1. CaH12O6Br2 (No. 150), -0.5% uniaxial strain along [0001]: vdW-DF-cx hole mass (harmonic mean over directions) 1.264 m_e
2. FePtNi2 (No. 166): DFT-PBEsol volume 12.1 Å³/atom
3. MoSSe, two-dimensional structure: DFT (r2SCAN) (remark: doubtful) electron affinity 4.02 eV
4. Hg3Bi (Fm-3m): DFT-PBEsol density 13.46 g/cm³, mean distance to the nearest neighbour 3.191 Å, lattice constant a 7.368 Å, mean distance from the Hg site to its 8 nearest neighbours 3.191 Å
5. NbNiGe2Si2 (F222): MACE-MPA-0 (machine-learned potential) lowest optical phonon at the zone centre (negative if imaginary) -33.48 cm⁻¹
6. ZrSiO4 (I41/amd), -4.5% uniaxial strain along [110], other dimensions held: DFT-PBE (remark: without LO-TO splitting) highest zone-center phonon 1025 cm-1 [observed: unstrained ZrSiO4 (zircon, tetragonal, I41/amd): highest zone-centre phonon = 1008 cm⁻¹ (Raman spectroscopy)]
7. β-silicon nitride, +2% biaxial strain in the (0001) plane, other dimensions held: DFT-PBE (remark: doubtful) energy relative to the unstrained cell 14.65 meV/atom
8. FeRuP (No. 38): MACE-MPA-0 (machine-learned potential) (remark: without LO-TO splitting) highest zone-center phonon 420 cm-1